DFT (PBEsol) predicts that SrTeO₄ (P2/c) has a harmonic average of the effective mass of holes over crystal directions of 2.453 mₑ.

DFT (PBEsol) gives Hf2GaBi3 (P-4m2) a calculated energy band gap of 0.00 eV.

DFT (r2SCAN) gives wurtzite GaP (P6₃mc) (biaxially strained by -2.25% in the (112̄0) plane) an average volume per atom of 19.6 Å^3/atom. Measurements on unstrained GaP (F-43m) find a volume of 20.24 Å³/atom (diffraction).

DFT (r2SCAN) predicts that Li₂CrInO₄ (C2/m) has an electron effective mass of 0.55 mₑ.

DFT (LDA) gives YTiB₄ (P6/mmm) a DOS within ~0.2 eV of E_F of 0.258 states/eV per atom.

DFT (LDA) gives Cd₂B (P3̄m1) an average volume per atom of 15.1 Å^3/atom.

PET-OMAD-S (machine-learned potential) predicts that AgCuPS₄ (I4̄) (biaxially strained by -3% in the (001) plane) (remark: without LO-TO splitting) has a highest phonon wavenumber at q = 0 (without LO–TO splitting) of 512 cm⁻¹.

r²SCAN+D3(BJ) predicts that Mg₂SnSiN₄ (I4̄2m) (-1.5% axial strain in the [100] direction) has an energy relative to the unstrained structure of 0.938 meV atom⁻¹ and a tension-positive uniaxial stress of -1.630 GPa.